Within rev-vdW-DF2, Ti4SnSe6Te4 [P3m1, no. 156] (lattice parameters set to Hf4SnSe6Te4 values) is found to have a calculated VBM–CBM gap of 0.00 eV.
Within r2SCAN, orthorhombic Sr2Ge [Pnma] is found to have an electron effective mass of 0.26 m_0.
Within rev-vdW-DF2, Sn2ZrS3Te3 [P3m1] (+0.8% uniaxial strain along [11-20]) is found to have a density of states N(E) averaged over approximately EF ± 0.2 eV of 0.338 states/eV per atom, a total energy per atom referenced to zero strain of 0.242 meV atom⁻¹ and a uniaxial normal stress (compression negative) of 0.446 GPa.
Within vdW-DF-cx, Ba2IrRhTa2F2 [P-4m2] is found to have a calculated VBM–CBM gap of 0.00 eV.
Within HSE06, ScFeO3 [P4mm, no. 99] is found to have an optical absorption threshold at 10 per micron of 4.523 eV, a power reflection coefficient at 589 nm of 13.29 %, a refractive index at 589 nm of 2.147, an optical constant k at λ = 589 nm of 0.000, a refractive index at 193 nm of 2.706 and an optical constant k at λ = 193 nm of 0.949.
NbPt [P4/nmm, no. 129] was studied in SevenNet-l3i5 (machine-learned potential), where its arithmetic mean of the Voigt and Reuss shear moduli equals 26.21 GPa, its Young's modulus (Voigt–Reuss–Hill average) equals 75.61 GPa, its single-crystal elastic constant C11 equals 227.8 GPa, its single-crystal elastic constant C12 equals 218.4 GPa, its single-crystal elastic constant C13 equals 194.8 GPa and its single-crystal elastic constant C33 equals 324.4 GPa.
Within evGW0@PBEsol, Na4AlGa3O8 [P1, no. 1] (lattice parameters set to Cu4AlGa3O8 values) is found to have a calculated VBM–CBM gap of 6.37 eV.
Within r2SCAN, Nb2WCo4Ag [Pmmm, no. 47] is found to have a ΔEf of 0.28 eV per atom.
Within r2SCAN, Hf2TiBi [Cmcm, no. 63] is found to have a density of states N(E) averaged over approximately EF ± 0.2 eV of 0.941 states/eV per atom.
Fr2NaLiTe2 [P-4m2, no. 115] was studied in r2SCAN, where its cell volume per atom equals 39.5 Å3/atom.
Within r2SCAN, NiWSe4 [P2/c, no. 13] is found to have a mean Se-site bond distance (CN = 3) of 2.467 Å.
Mg6SnSiNF [F-43m] (-2.4% uniaxial strain along [111]) was studied in r2SCAN, where its total energy per atom referenced to zero strain equals 3.657 meV atom⁻¹ and its uniaxial normal stress (compression negative) equals -3.055 GPa.
GaBr2I [C2/m, no. 12] (lattice parameters set to ScBr2I values) was studied in r2SCAN, where its mh* (harmonic average over directions) equals 1.317 m_0.
Within GAM, MgPd5Zn2 [I4/mmm, no. 139] is found to have a density of states N(E) averaged over approximately EF ± 0.2 eV of 0.252 states/eV per atom.
Within PET-OMAD-S (machine-learned potential), Sn4Ge4SeSTe6 [Pm] (+1% biaxial strain in the (001) plane) is found to have a total energy per atom referenced to zero strain of 0.951 meV atom⁻¹ and a mean in-plane stress (negative in compression) of 0.545 GPa.
SeO3 (selenium trioxide) [P-42_1c, no. 114] was studied in HSE06+D3(BJ), where its calculated VBM–CBM gap equals 4.36 eV.
CdRuNi2C [P4/mmm, no. 123] (+4.5% axial strain along [100] at fixed cross-section) was studied in r2SCAN (remark: doubtful), where its total energy per atom referenced to zero strain equals 22.08 meV atom⁻¹.
CsRb3Cu2Sn2 [Pm, no. 6] was studied in PBEsol, where its density of states N(E) averaged over approximately EF ± 0.2 eV equals 0.708 states/eV per atom.
MnIr2 [Cmcm] was studied in MS1 (remark: not the ground state; doubtful: it includes the strain energy of another functional's geometry), where its ΔEf equals -0.05 eV per atom.
MnRhNi6 [Fmmm, no. 69] was studied in PBEsol, where its net magnetization equals 0.93 μB per atom.
Ti2FeAuCo2Al2 [P-4m2, no. 115] (biaxial ε∥ = +0.75%, (001) plane) was studied in PBEsol, where its unit-cell parameter a equals 4.040 Å, its c-axis lattice parameter equals 6.406 Å, its calculated density equals 8.263 g/cm3, its mean distance to the closest neighbouring atom equals 2.528 Å, its minimum first-shell distance around Al equals 2.524 Å and its longest Al–X distance (X = first-shell neighbor) equals 2.948 Å.
HfVS3Te [P3m1, no. 156] (biaxial ε∥ = -3%, (0001) plane) was studied in rev-vdW-DF2, where its cell volume per atom equals 20.9 Å3/atom.
Within EAM (force field), ε-cobalt [P4_132, no. 213] (biaxial ε∥ = -4.5%, (110) plane) is found to have a cell volume per atom of 11.2 Å3/atom. Experiment gives unstrained Co (Fm-3m) a volume of 11.17 Å³/atom (diffraction).
AgIn4I5 [R-3m] was studied in r2SCAN, where its cell volume per atom equals 39.0 Å3/atom.
K2PdBr3Cl [Amm2, no. 38] was studied in DD-r2SCANH, where its optical absorption threshold at 10 per micron equals 5.638 eV, its power reflection coefficient at 589 nm equals 6.613 %, its refractive index at 589 nm equals 1.692, its optical constant k at λ = 589 nm equals 0.000, its refractive index at 193 nm equals 1.766 and its optical constant k at λ = 193 nm equals 0.761.
MgTiN2 [I4_1/amd, no. 141] was studied in LDA, where its density of states N(E) averaged over approximately EF ± 0.2 eV equals 0.029 states/eV per atom.
CrIr7 [Fm-3m] was studied in HSE06, where its density of states N(E) averaged over approximately EF ± 0.2 eV equals 0.669 states/eV per atom, its spin polarization around the Fermi energy equals 5.83 %, its arithmetic mean of the Voigt and Reuss shear moduli equals 248.7 GPa, its Young's modulus (Voigt–Reuss–Hill average) equals 604.5 GPa, its single-crystal elastic constant C11 equals 606.3 GPa and its single-crystal elastic constant C12 equals 227.3 GPa.
Within r2SCAN+rVV10, Ti2Se3 [R-3m] (+2% uniaxial strain along [11-20], other dimensions held) is found to have a density of states N(E) averaged over approximately EF ± 0.2 eV of 0.732 states/eV per atom, a total energy per atom referenced to zero strain of 2.939 meV atom⁻¹ and a uniaxial normal stress (compression negative) of 2.428 GPa.
Within TASK, rutile tin dioxide (biaxial ε∥ = -0.75%, (100) plane) is found to have a mh* (harmonic average over directions) of 1.461 m_0.
Within HSE06+D3, AsOF [Cc, no. 9] (biaxial ε∥ = +3%, (100) plane) is found to have a calculated direct band gap of 5.628 eV and a mh* (harmonic average over directions) of 1.636 m_0.
Within r2SCAN+rVV10, Mo2FePt9 [P4/mmm, no. 123] (lattice parameters set to Cr2FePt9 values) is found to have a net magnetization of 0.63 μB per atom.
Within r2SCAN, Hg4Be3Se2Te5 [R3m] is found to have a cell volume per atom of 28.2 Å3/atom.